DFT results

When NaSnP (P63mc) is measured, the optical gap is 0.95 eV (from a Tauc plot for an indirect gap, at an unstated temperature, by diffuse reflectance). We ran HSE on NaSnP [P-3m1, No. 164] and found that its computed energy band gap is 1.11 eV.
We ran HSE on CdIn10SnTe12Se6 [P1, No. 1] and found that its computed energy band gap is 1.37 eV.
When Cs16PbTh7Se24 [Cm] is calculated with HSE, the computed energy band gap is 1.29 eV.
When K3Sr2Ca2Bi3F20 [I41/amd, No. 141] is calculated with r²SCAN, the computed energy band gap is 5.14 eV.
We ran HSE on NaTbS2 [Fd-3m] (remark: 4f levels left out) and found that its computed energy band gap is 3.00 eV.
When Li17Zr9N18 [P3m1, No. 156] is calculated with r²SCAN, the computed energy band gap is 0.00 eV.
We ran r²SCAN on Ti2IrTl [I4/mmm, No. 139] and found that its computed energy band gap is 0.00 eV.
We ran r²SCAN on MgZr7C4Bi2H4 [R-3m, No. 166] and found that its computed energy band gap is 0.00 eV.
When NaSr5GeSe5 [C2, No. 5] (NM calculation) is calculated with r²SCAN, the computed energy band gap is 1.76 eV.
When Bi8Al2CrSi9O36 [P1, No. 1] is calculated with G0W0 with spin-orbit coupling, the computed energy band gap is 2.67 eV.
Experimentally, La4Ti3O12 (R-3) has a band gap of 3.95 eV (powder, diffuse reflectance onset). We ran HSE on La4Ti3O12 [R-3, No. 148] and found that its computed energy band gap is 4.65 eV.
We ran r²SCAN on Ba2Sc2O5 [Pbam] and found that its computed energy band gap is 3.14 eV.
We ran HSE on Ba4OSe3 [Pmmn, No. 59] and found that its computed energy band gap is 2.83 eV.
We ran HSE on Ca3USi2O10 [C2/m, No. 12] and found that its computed energy band gap is 3.92 eV.
When Ga0.5Al1.5O3 (alloy, R-3c) is measured, the band gap is 7.88 eV (film, XPS energy-loss onset). We ran HSE on ordered Ga0.5Al1.5O3 [Cm, No. 8] and found that its computed energy band gap is 5.69 eV.
We ran DD-RSH-CAM with spin-orbit coupling on SrLuMgGa2Se6F [P312] and found that its computed energy band gap is 3.26 eV.
We ran HSE on Ra3(AsO4)2 [P-3, No. 147] and found that its computed energy band gap is 5.27 eV.
We ran HSE on pyrochlore Sc2Si2O7 [Fd-3m] and found that its computed energy band gap is 5.68 eV.
When TlIn30TcO32 [P4mm, No. 99] is calculated with HSE, the computed energy band gap is 1.37 eV.
When MgZn2Se3 [Cmc21, No. 36] is calculated with HSEsol, the computed energy band gap is 2.82 eV.
When Ag2HgSnSe2S2 [C2, No. 5] is calculated with HSE, the computed energy band gap is 0.75 eV.
When Cs5RbPtTe2 [Amm2, No. 38] is calculated with HSE, the computed energy band gap is 2.27 eV.
When LiOH·H2O [Pm, No. 6] is calculated with r²SCAN+D4, the computed energy band gap is 5.58 eV.
When BiAlCl4 [R3, No. 146] is calculated with r²SCAN, the computed energy band gap is 2.22 eV.
When SbAs3Te6 [P21/m, No. 11] is calculated with HSE, the computed energy band gap is 0.67 eV.
When Ga9Sb7Se9 [R3, No. 146] is calculated with HSE, the computed energy band gap is 1.26 eV.
We ran HSE on Ba2Sr3O(O2)4 [C2] and found that its computed energy band gap is 4.44 eV.
When HgZn2Ge3I12 [Pm] is calculated with HSE, the computed energy band gap is 1.63 eV.
When Na2Ba4Ca3MgB6N12 [Cm] is calculated with HSE, the computed energy band gap is 3.48 eV.
When YCu2InO4 [P-3m1, No. 164] is calculated with HSE, the computed energy band gap is 1.91 eV.
We ran HSE on OsC2O2I2 [P21/c, No. 14] and found that its computed energy band gap is 3.26 eV.
In experiments on CsGaSe3 (monoclinic, one-dimensional chains with diselenide units, P21/c), the band gap is 2.17 eV (powder, UV/vis diffuse reflectance). When CsGaSe3 [R-3, No. 148] is calculated with HSE, the computed energy band gap is 2.65 eV.